DFT results

LiVTiSe4 (Cm, #8)
functional: HISS
maximum atom-resolved spin moment: 1.863 Bohr magnetons

Ni2Mo3O8 (P63mc, #186)
functional: TM
maximum atom-resolved spin moment: 1.618 Bohr magnetons
measured: ordered moment 1.47 μB (hexagonal, polar honeycomb M2Mo3O8 type, single crystal, for Ni, 2 K, single-crystal neutron diffraction)

Fe2PdNi (I4/mmm), (100) surface, 5.4 Å film
functional: HSE06
maximum atom-resolved spin moment: 3.425 Bohr magnetons

Ag2RuBr6 (R-3), sheet, 2 layers
functional: rVV10
maximum atom-resolved spin moment: 1.082 Bohr magnetons

CrSeBr (P3m1), sheet, 2 layers
functional: rVV10+SOC
maximum atom-resolved spin moment: 3.019 Bohr magnetons
largest magnitude of the atomic orbital moment μ_L: 0.003 Bohr magnetons

MoSn2O6 (P42/mnm, #136)
functional: LDA
remark: doubtful: the moment doesn't fit the electron count, so bands are partly filled on this k-mesh
maximum atom-resolved spin moment: 0.984 Bohr magnetons

SrTaNO2 (P4mm, #99), neutral missing strontium atom, supercell of 30 atoms
functional: r2SCAN
maximum atom-resolved spin moment: 0.261 Bohr magnetons

SrCa2CuF8 (P-1, #2)
functional: r2SCAN
maximum atom-resolved spin moment: 0.776 Bohr magnetons

Cs2V5O13 (I4mm, #107)
functional: PBEsol
remark: doubtful: the moment doesn't fit the electron count, so bands are partly filled on this k-mesh
maximum atom-resolved spin moment: 0.352 Bohr magnetons

MnCoO4 (C2/m), sheet, 2 layers
functional: r2SCAN
maximum atom-resolved spin moment: 2.677 Bohr magnetons

MnAl5 (P-62m), (10-10) surface, 4.0 Å film
functional: r2SCAN+SOC
maximum atom-resolved spin moment: 3.444 Bohr magnetons
largest magnitude of the atomic orbital moment μ_L: 0.014 Bohr magnetons

Hf2TiIrO8 (Cmm2, #35)
functional: HSE06
maximum atom-resolved spin moment: 0.583 Bohr magnetons

GdNbO4 (gadolinium niobate) (P2/c, #13), (001) surface plane, slab thickness = 10.6 Å
functional: HSE06
maximum atom-resolved spin moment: 6.948 Bohr magnetons

CaCrO3 (Pnma, #62), (001) surface plane, slab thickness = 5.2 Å
functional: r2SCAN+rVV10
remark: not the ground state
maximum atom-resolved spin moment: 1.629 Bohr magnetons

Rb2VF2Cl4 (C2/m, #12)
functional: HSEsol
maximum atom-resolved spin moment: 0.810 Bohr magnetons

AgMnSe2 (P-3m1, #164), (11-20) surface plane, slab thickness = 7.5 Å
functional: HSE12
maximum atom-resolved spin moment: 4.405 Bohr magnetons

Ba2CoB2O6 (C2/m, #12), (100) surface plane, slab thickness = 12.5 Å
functional: HISS
remark: not the ground state
maximum atom-resolved spin moment: 2.742 Bohr magnetons

alpha-TeVO4 (P21/c, #14)
functional: PBEsol
maximum atom-resolved spin moment: 0.781 Bohr magnetons

MnSe2O5 (C2/c), (001) surface, 7.6 Å film
functional: LDA
maximum atom-resolved spin moment: 4.779 Bohr magnetons

MgV2P2O10 (C2/m, #12)
functional: r2SCAN+rVV10
maximum atom-resolved spin moment: 0.787 Bohr magnetons

Rb2NaMnF6 (I4/mmm), (100) surface, 11.7 Å film
functional: PBEsol
maximum atom-resolved spin moment: 3.328 Bohr magnetons

Ca2VO3 (C2/m)
functional: LDA
maximum atom-resolved spin moment: 2.716 Bohr magnetons

Ca3NiMnO6 (R-3c, #167)
functional: mBJ
remark: not the ground state
maximum atom-resolved spin moment: 2.543 Bohr magnetons
measured: ordered moment 2.2 μB (for Mn, neutron powder diffraction)

CuPtF6 (P-1, #2)
functional: vdW-DF
maximum atom-resolved spin moment: 0.638 Bohr magnetons